Within r2SCAN+rVV10 with independent particles and HSE06's gap, at 1550 nm, AgPO3 (silver(I) metaphosphate) (P212121) (gap: HSE06, wavelength: 1550, thickness: 500) is found to have a n at 1550 nm (for ħω < direct Eg) of 1.76 and a double refraction at 1550 nm (if that is longer than the direct-gap wavelength) of 0.018. Within DFT-r2SCAN, L21 Pd2MnAl is found to have a mean atomic volume of 14.5 Å3/atom. IrTeI (Pmmn) was studied in r2SCAN+rVV10, where its E_form equals -0.22 eV atom⁻¹. Within DFT-HSE06, NaSbTe2 (R-3m) is found to have a calculated Eg of 1.16 eV. Measurements on NaSbTe2 (alloy, Fm-3m) find a band gap of 0.47 eV. Within DFT-r2SCAN, MgSc2O4 (R3m) is found to have a mean atomic volume of 11.8 Å3/atom. Within r2SCAN+rVV10, KNaC6Cl (R3m) (NSP calculation) is found to have a density ρ of 2.16 g/cc, a cohesive energy of the solid of 6.01 eV atom⁻¹ and a N(EF) of 0.22 per eV per atom. CoGe (cobalt monogermanide) (P-62m) was studied in DFT-r2SCAN, where its E_form equals -0.07 eV atom⁻¹. Within DFT-r2SCAN, Li12Cd3Al3Sn2 (R3m) is found to have an E_form of -0.30 eV atom⁻¹. BaSi2B2O8 (Pnma) was studied in DFT-r2SCAN, where its optical dielectric constant equals 2.74, its lowest Γ-point optical vibrational wavenumber equals 76 cm-1 and its maximum zone-center phonon frequency with LO-TO splitting equals 1218 cm-1. SrPtSi3 (I4mm) was studied in DFT-PBEsol, where its ρ(300 K) for 8 nm × 8 nm wire equals 35.7 micro-ohm cm. MgZn(SeCN)4 (P-1) was studied in DFT-r2SCAN, where its mean atomic volume equals 19.6 Å3/atom. Rb2Au (Fm-3m) was studied in DFT-r2SCAN, where its density ρ equals 4.28 g/cc, its cohesive energy of the solid equals 1.82 eV atom⁻¹ and its N(EF) equals 0.63 per eV per atom.